{"formula": "InGa6As6Sb", "sg": "R3m, No. 160", "case": "at 6 GPa", "xc": "SOGGA", "volume [Å³/atom]": 22}
{"formula": "Ti6Fe2Co3Ir", "sg": "I4mm", "case": "-4.5% biaxial strain in the (110) plane, other dimensions held", "xc": "MACE-MPA-0 (machine-learned potential)", "energy relative to the unstrained cell [meV/atom]": 70.03, "mean in-plane stress, positive in tension [GPa]": -20.42}
{"formula": "Mg6Zn3HgS2Te8", "sg": "Cm, No. 8", "case": "+2% biaxial strain in the (100) plane, other dimensions held", "xc": "DD-r2SCANH+SOC", "theoretical band gap [eV]": 1.8}
{"formula": "Cs2Li2RhO4", "sg": "Immm, No. 71", "case": "+3% biaxial strain in the (001) plane", "xc": "GGA-PBEsol", "magnetic moment [μB/atom]": 0.1}
{"formula": "C26H12Cl4GaS14", "sg": "P21/m, No. 11", "expt.": "volume = 15.65 Å³/atom (296 K, diffraction)", "xc": "r2SCAN+D3(BJ)", "volume [Å³/atom]": 15}
{"formula": "pyrite-type SiN2", "case": "-1.2% uniaxial strain along [001]", "xc": "HSE06 hybrid DFT", "theoretical smallest direct gap [eV]": 7.422, "energy relative to the unstrained cell [meV/atom]": 2.623, "uniaxial stress, positive in tension [GPa]": -9.691}
{"formula": "ZrNb2CrC4", "sg": "R3m", "xc": "MACE-MPA-0 (machine-learned potential)", "lowest optical phonon at the zone centre (negative if imaginary) [cm⁻¹]": 94.71}
{"formula": "Cs2CoSeSF", "sg": "Cm", "case": "+1% uniaxial strain along [11-20]", "xc": "PBEsol+DMFT", "largest lasting moment of a d shell in the paramagnet [μB]": 0.068, "largest instantaneous moment of a d shell [μB]": 1.338}
{"formula": "tetragonal barium tungstate", "case": "started as C2/c", "expt.": "density = 6.35 g/cm³ (tetragonal), a = 5.65, c = 12.725 Å (tetragonal)", "xc": "r2SCAN meta-GGA", "remark": "doubtful: a label or description may not fit the structure that was computed", "density [g/cm³]": 6.322, "mean distance to the nearest neighbour [Å]": 1.952, "lattice constant a [Å]": 5.653, "lattice constant c [Å]": 12.66, "shortest distance from W to another atom [Å]": 1.794}
{"formula": "LaAgSbF", "sg": "P4/nmm", "xc": "HSE06 hybrid DFT", "theoretical band gap [eV]": 0.2}
{"formula": "Sr2ZrTiO6", "sg": "C2/m, No. 12", "xc": "SevenNet-0 (machine-learned potential)", "formation energy [eV/atom]": -3.2}
{"formula": "MoCo4Al5", "sg": "P4/mmm, No. 123", "xc": "HSE06 hybrid DFT", "shear modulus (Hill average) [GPa]": 126.0, "Young's modulus (Hill average) [GPa]": 312.6, "elastic constant C11 [GPa]": 352.9, "elastic constant C12 [GPa]": 126.0, "elastic constant C13 [GPa]": 128.4, "elastic constant C33 [GPa]": 336.6}
{"formula": "MnHg3Se4", "sg": "P-43m", "case": "spins alternating (001) planes", "xc": "WC", "theoretical band gap [eV]": 0.0}
{"formula": "Mg2ScTiIr2Zn2", "sg": "P-4m2, No. 115", "xc": "GGA-PBEsol", "elastic constant C33 [GPa]": 153.8, "elastic constant C44 [GPa]": 79.53, "Poisson's ratio (Hill average)": 0.334, "longitudinal speed of sound in a polycrystal [km/s]": 4.676, "transverse speed of sound in a polycrystal [km/s]": 2.336, "elastic Debye temperature [K]": 312.5}
{"formula": "CsZn2I5", "sg": "C2, No. 5", "xc": "GGA-PBEsol", "elastic Debye temperature [K]": 92.33}
{"formula": "ZrCoSi", "sg": "Pnma, No. 62", "case": "+3% biaxial strain in the (100) plane, other dimensions held", "xc": "r2SCAN meta-GGA", "mean distance to the nearest neighbour [Å]": 2.479, "shortest distance from Co to its first shell of neighbours [Å]": 2.331, "longest distance from Co to its first shell of neighbours [Å]": 2.584}
{"formula": "TiFe2AlO6", "sg": "P4/mmm, No. 123", "xc": "GGA-PBEsol", "remark": "doubtful", "magnetic moment [μB/atom]": 0.4}
{"formula": "LaNi4Ge", "sg": "Cmmm, No. 65", "xc": "r2SCAN meta-GGA", "remark": "doubtful: it includes the strain energy of another functional's geometry", "formation energy [eV/atom]": -0.4}
{"formula": "Pd4AgGa", "sg": "Cmmm, No. 65", "xc": "HSE06 hybrid DFT", "elastic Debye temperature [K]": 249.0}
{"formula": "AgPd2Zn", "sg": "Fm-3m", "case": "started as I4/mmm", "xc": "rMS-RPBEl", "density of states within about 0.2 eV of the Fermi level [states/eV per atom]": 0.189, "mean Fermi velocity [10⁵ m/s]": 9.535, "energy relative to the Fm-3m structure [meV/atom]": -0.04}
{"formula": "Na2InAlTe4", "sg": "I-4, No. 82", "xc": "LDA+SOC", "hole mass (harmonic mean over directions) [m_e]": 0.351}
{"formula": "Y2Cu2Se", "sg": "P-6m2, No. 187", "xc": "HSEsol", "theoretical band gap [eV]": 0.0}
{"formula": "TiV3In2Ge2", "sg": "P3m1, No. 156", "xc": "GGA-PBEsol", "density of states within about 0.2 eV of the Fermi level [states/eV per atom]": 0.847}
{"formula": "MgNi5", "sg": "Cmmm, No. 65", "xc": "rVV10", "remark": "without LO-TO splitting", "highest zone-center phonon [cm-1]": 340}